DFT results

MnGeP2 (I-42d)
functional: optB88-vdW
lattice parameter a: 5.544 angstrom
length of lattice vector c: 10.591 angstrom

tetragonal BaWO4
functional: optB86b-vdW
lattice parameter a: 5.628 angstrom
length of lattice vector c: 12.670 angstrom
measured: a = 5.61, c = 12.71 Å

MoF5 (C2/m)
functional: BLYP
remark: it relaxed far from the starting structure
lattice parameter a: 14.208 angstrom
b lattice parameter: 20.071 angstrom
length of lattice vector c: 10.542 angstrom
unit-cell angle β: 76.83 deg
measured: a = 9.472, b = 14.12, c = 5.086 Å (single crystal, 100 K, single-crystal XRD, on the paper's own axes)

lawrencite (FeCl2) (R-3m)
functional: revPBE+D3
remark: D3 may have made this false
lattice parameter a: 3.477 angstrom
length of lattice vector c: 17.335 angstrom
measured: a = 3.593, c = 17.58 Å (lawrencite, 298 K, X-ray diffraction)

Ag2Mo2O7 (P-1)
functional: r2SCAN+D4
lattice parameter a: 6.071 angstrom
b lattice parameter: 7.441 angstrom
length of lattice vector c: 7.644 angstrom
unit-cell parameter α: 111.59 deg
unit-cell angle β: 92.20 deg
lattice angle γ: 113.83 deg
measured: a = 6.091, b = 7.459, c = 7.667 Å (single crystal, 150 K, single-crystal XRD, on the paper's own axes)

PbCuAsS3 (Pmn21)
functional: DFT (LDA)
lattice parameter a: 7.508 angstrom
b lattice parameter: 7.869 angstrom
length of lattice vector c: 8.550 angstrom
measured: a = 7.634, b = 8.076, c = 8.737 Å (diffraction, on the paper's own axes)

Heusler Pd2HfIn
functional: DFT (PBEsol)
lattice parameter a: 6.505 angstrom
measured: a = 6.534 Å (polycrystal, powder X-ray diffraction)

euclase (BeAlSiO4(OH))
functional: r2SCAN0
lattice parameter a: 4.606 angstrom
b lattice parameter: 14.246 angstrom
length of lattice vector c: 4.750 angstrom
unit-cell angle β: 100.23 deg
measured: c = 4.633 Å (euclase, monoclinic, single crystal, 300 K, P21/a setting, single-crystal XRD, on the paper's own axes)